First-principles data

When Sr(NO3)2 (Pa-3) is calculated with r2SCAN, the 11 component of the elastic stiffness tensor in Voigt notation is 48.5 GPa, the 12 component of the elastic stiffness tensor in Voigt notation is 31.5 GPa and the 44 component of the elastic stiffness tensor in Voigt notation is 19.5 GPa. When Sr(NO3)2 (Pa-3) is measured, the C11 is 42.5 GPa (at 293 K), the C12 is 29.21 GPa (293 K, ultrasonic) and the C44 is 15.9 GPa (cubic, single crystal, 293 K). We ran r2SCAN+rVV10 shifted to the HSE06 gap on BaAgPuSe3 (Cmcm) and found that its calculated blueshift of the absorption onset from the bandgap is 0.42 eV, its optical absorption edge at 10 μm⁻¹ (direct transitions only) is 2.24 eV, its linear absorption coefficient (direct transitions, 589 nm) is 5.8 per μm and its ideal solar conversion efficiency of a 0.5 micron thick PV cell without phonon-assisted absorption is 19.0 %.